| Formula | Symmetry | System | experiment | Theory | Remark | Result |
|---|---|---|---|---|---|---|
| RaPdZn intermetallic | P4/nmm | - | - | r2SCAN | - | ρ_calc 7.45 g/cm3; E_hull (compound itself excluded from the hull) 59 meV per atom; cohesive energy Ec 2.74 eV per atom; DOS at the Fermi level 0.50 per eV per atom |
| SrBNCl2 | P321 | - | - | r2SCAN+rVV10 | - | ρ_calc 2.68 g/cm3; E_hull (compound itself excluded from the hull) 76 meV per atom; cohesive energy Ec 5.38 eV per atom |
| Hf2N2Te | I4/mmm | - | - | r2SCAN+rVV10 | - | mean atomic volume 16.9 Å3/atom |
| Y5Pd2Tl intermetallic | I4/mcm | - | - | r2SCAN | - | largest local moment 0.05 μ_B; saturation magnetization 0.04 T; magnitude of the spin polarization at the Fermi level 1 % |
| Nb(110) | Im-3m | - | work function = 4.63 eV ((110) face) | r2SCAN+rVV10 | - | E_vac − EF 4.68 eV |
| Th3Ir3PbSn2 intermetallic | Amm2 | - | - | PBEsol | - | ΔEf -0.80 eV per atom |
| sodium scandium bromide Na3ScBr6 | P21/c | - | - | r2SCAN+rVV10 | - | ΔEf -1.85 eV per atom |
| La2YRh2 | R-3 | - | - | r2SCAN+rVV10 | - | ΔEf -0.69 eV per atom |
| ThGa2 | P4/nmm | (111) surface | - | PBE | - | E_surf 0.88 J/m2 |
| ZnTe:P ([P] = 10^19.3 cm⁻³, growth temperature 650 °C, anion share 0.4) | - | - | - | VASP (PBEsol) | - | log₁₀ of the free-hole density nh in cm⁻³ 19.30; acceptor level above the valence band maximum 0.0447 eV; supersaturation expressed as a chemical potential difference -0.148 eV |
| thulium gold oxide TmAuO2 | P63/mmc | - | - | r2SCAN | 4f moments left out | net magnetic moment μ 0.00 μB/atom |
| GaAs:Be ([Be] = 10^18.5 cm⁻³, growth temperature 900 °C, anion share 0.56) | - | - | - | VASP (PBEsol with hybrid band edges) | in holes, at the solubility limit | log₁₀(doping limit/cm⁻³) 20.16 |
| LiAl3Ti2O9 | P3 | - | - | HSE06 | - | calculated Eg (direct) 5.09 eV |
| 3C-GaP(210) | - | - | GaP (F-43m): ionisation energy = 6.05 eV, electron affinity = 3.8 eV | HSE06, with the vacuum from r2SCAN+rVV10 | - | IP_HSE06 5.84 eV; electron affinity (EA) from the HSE06 hybrid functional 3.59 eV |
| titanium vanadium ruthenium germanide TiV2Ru5Ge2 | R3m | - | - | r2SCAN | the magnetic order is undecided | largest local moment 1.21 μ_B; saturation magnetization 0.17 T; magnitude of the spin polarization at the Fermi level 99 %; energy gain of the FM state over the most stable alternative spin configuration 0.0 meV per magnetic atom |
| InGa(BO3)2 | P312 | - | - | r2SCAN+rVV10 | - | electron DOS mass 0.36 m_0; electron effective mass in the lightest direction 0.30 m_0; heaviest principal electron mass 0.41 m_0; energy separation to the next conduction band at the CBM 0.56 eV; valence-band DOS effective mass 2.94 m_0; mh* along the lightest direction 1.47 m_0 |